compound  symmetry  case  method  remark  result  lab value
(001) orthorhombic C3 Ta2 Ti1 surface  Immm, no. 71  film thickness 9.4 Å  MACE-MPA-0 (machine-learned potential)  -  γ_surf 3.2 J/m2  -
tetragonal Cu3 Se2  P-42_1m, no. 113  -  PBE  -  calculated band gap 0.0 eV  -
Heusler ScCu2In  Fm-3m  -  MACE-MPA-0 (machine-learned potential)  -  enthalpy of formation -0.3 eV per atom  -
wurtzite indium mononitride  -  S_{N}, site fraction 1/18  SevenNet-0 (machine-learned potential)  -  ΔE_sub -0.5 eV  -
Y2VPO8  I-4m2  -  r²SCAN  -  electron band mass 1.87 m_e  -
(11-20) trigonal C1 Ge1 Si2 surface  P3m1, no. 156  film thickness 3.5 Å  optB88-vdW  -  ionisation energy 4.7 eV  -
(100) orthorhombic As1 Ga5 N1 P3 surface  Imm2, no. 44  film thickness 7.5 Å  r2SCAN+D4  -  ionisation energy 5.1 eV  -
rhombohedral As1 Au1 Bi1 Cl1  R3m, no. 160  2D slab, 4L  PBE+D3(BJ)  -  mean nearest-neighbour (NN) spacing 2.764 Å; thickness t measured between outermost atomic centres 28.59 Å; average spacing between adjacent layers 7.806 Å  -
CsPbBrCl2  P4/mmm  -  PBEsol  -  enthalpy of formation -1.5 eV per atom  -
Mo1 Se4 W1  -  2D slab  PBEsol  -  conduction band minimum below the vacuum level 3.7 eV  -
Bi3 S1 Sb3 Se3 Te5  -  2D slab  HSE06  doubtful  conduction band minimum below the vacuum level 4.2 eV  -
tin(II) oxide  -  2D slab  PBEsol  -  ionisation energy 5.5 eV  -
4H-ZnS  P63mc  neutral Zn vacancy (site 2 of 2), 32-atom cell  PW91  doubtful: the moment doesn't fit the electron count, so bands are partly filled on this k-mesh  calculated widest band gap in the vicinity of the Fermi level 1.969 eV; calculated E_LUMO − E_HOMO 0.000 eV  undoped ZnS (4H, P63mc): band gap = 3.85 eV
tetragonal Br1 Cu1 I1  P-4m2, no. 115  S_{Br}, site fraction 1/8  PBE  doubtful: it includes the strain energy of another functional's geometry  ΔE_sub 1.5 eV  -
CdZn3O4  Cm  (010) surface, 5.0 Å film  PBEsol  -  conduction band minimum below the vacuum level 4.6 eV  -
monoclinic Os1 P4 Ru1  P2_1/c, no. 14  -  PBE  -  polycrystalline transverse sound velocity 4.386 km/s; θ_D from the mean sound velocity 584.7 K  -
(11-20) rhombohedral As3 Mg2 Sn2 surface  R3m, no. 160  film thickness 6.1 Å  r²SCAN  -  average DOS within approximately ±0.2 eV of the Fermi level 0.245 states/eV per atom  -
(10-10) hexagonal C2 Si1 Ta1 surface  P6_3mc, no. 186  film thickness 11.1 Å  PBEsol  -  average DOS within approximately ±0.2 eV of the Fermi level 0.212 states/eV per atom  -
NbSiAs  P4/nmm  (100) surface, 3.5 Å film  PBEsol  -  E_vac − E_F 4.3 eV  -
(001) tetragonal thorium orthogermanate surface  I4_1/a, no. 88  film thickness 8.6 Å  PBEsol  -  γ_surf 1.0 J/m2  -
(001) rutile titanium(IV) oxide surface  P4_2/mnm, no. 136  film thickness 7.4 Å  PBEsol  -  mean nearest-neighbour (NN) spacing 1.864 Å; film thickness (nucleus to nucleus) 5.897 Å; minimum atomic pair distance r_min 1.799 Å  -
Ga6 S1 Se2 Te3  -  2D slab  r²SCAN  doubtful  conduction band minimum below the vacuum level 3.7 eV  -
t-zirconium(IV) oxide  -  Ti_{Zr}, site fraction 1/8  PBEsol  -  unit-cell parameter a 3.591 Å; c 5.079 Å; mean dopant-site bond length (CN = 4) 1.879 Å; relative change in mean atomic volume -1.678 %  -
4H-stannic sulfide  -  2D slab, 3L  PET-OMat-S+D3(BJ) (machine-learned potential)  -  cleaving energy 0.3 J/m2  -
(110) cubic gallium monophosphide surface  -  film thickness 7.7 Å  MS2  -  conduction band minimum below the vacuum level 4.2 eV  electron affinity = 3.74 eV ((110) face, photoemission ionisation energy less the band gap)
orthorhombic Ge1 Mn2 Ru1  Ama2, no. 40  -  PET-OMat-S (machine-learned potential)  -  enthalpy of formation -0.1 eV per atom  -
(11-20) hexagonal-diamond germanium surface  P6_3/mmc, no. 194  H-terminated 6.0 Å slab  r²SCAN  -  slab thickness between the outermost non-H nuclei 3.919 Å; minimum interatomic distance excluding H atoms 2.434 Å  -
(010) monoclinic C4 Hf2 Mo1 Ti1 surface  C2/m, no. 12  film thickness 6.3 Å  PBEsol  -  E_vac − E_F 3.8 eV  -
MnP-type NiSi  Pnma  (100) surface, 10.3 Å film  SevenNet-l3i5 (machine-learned potential)  -  γ_surf 1.9 J/m2  -
Bi3 Sb1 Se6  -  neutral v_{Se} (site 2 of 6) in a sheet, 20-atom simulation cell  PBE+D3(BJ)  doubtful  ionisation energy 5.1 eV  -
Mg2PtAg  P4/mmm  (110) surface, 8.8 Å film  PW91  doubtful  average DOS within approximately ±0.2 eV of the Fermi level 0.300 states/eV per atom  -
(010) orthorhombic Ir1 O4 Ti1 surface  Cmmm, no. 65  film thickness 9.7 Å  revPBE  -  calculated band gap 0.0 eV  -